According to DFT (PBEsol), ScHf$_3$C$_2$Te$_2$ (space group P$\bar{3}$m1, #164) (ordered P$\bar{3}$m1 structure with 0% unlike-atom pairs) has a density of electronic states g(E) within roughly 0.4 eV on either side of the Fermi level of 0.285 states/eV per atom and a configurational energy (P3m1 ordering taken as zero) of 6.715 meV atom⁻¹. As measured, unstrained LaSO (Cmce) has a volume of 19.43 Å³/atom (diffraction). At the r2SCAN meta-GGA level, LaSO (space group Cmce, #64) ((010)-plane biaxial strain: -2.4%) shows a mean atomic volume of 18.9 Å3/atom. At the r2SCAN meta-GGA level, Ag$_2$Cu$_3$NiSn$_2$ (space group Pm, #6) shows an average nearest-neighbor distance at the 12-coordinate Ni site of 2.760 Å. According to r2SCAN+SOC, VCrPt6 (space group P4/mmm) (-1.5% biaxial strain in the (001) plane) has a total magnetic moment per atom of 0.53 μ_B/atom. At the r2SCAN meta-GGA level, CoAu$_5$In$_2$Bi$_2$ (space group P3m1, #156) (remark: doubtful) shows a density of electronic states g(E) within roughly 0.2 eV on either side of the Fermi level of 0.421 states/eV per atom. According to r2SCAN meta-GGA, cesium sodium scandium chloride double perovskite (+2% (001) biaxial strain, out-of-plane dimension fixed) (remark: doubtful: the result may have an error that comes from the set-up or the analysis) has an electron band mass of 3.39 m0. According to PET-OMat-S (machine-learned potential), IrCo$_6$Ni$_5$ (space group Cmmm, #65) has a bulk modulus of 184 GPa. At the MACE-MPA-0 (machine-learned potential) level, AgAl$_7$ (space group Fm$\bar{3}$m, #225) shows a polycrystalline longitudinal sound velocity of 5.508 km/s, a v$_t$ (polycrystal) of 2.455 km/s and a Debye temperature from elastic constants of 323.4 K.